Calculated properties

SiGe [C2/m], (001) surface, 10.2 Å film, hydrogen-capped | PBE0@PBE | electron affinity (EA) 3.04 eV
beta-Ga₂O₃, (100)-oriented surface, film thickness 12.1 Å | HSE06@PBE | electron affinity (EA) 4.74 eV; vs observed: electron affinity 4 eV (single crystal, (100) face, photoemission spectroscopy)
WSeTe, sheet | GGA-PBE (remark: doubtful) | electron affinity (EA) 3.92 eV
C [Fd-3m], (110) surface, 16.4 Å film, hydrogen-capped | GGA-PBEsol | electron affinity (EA) 0.94 eV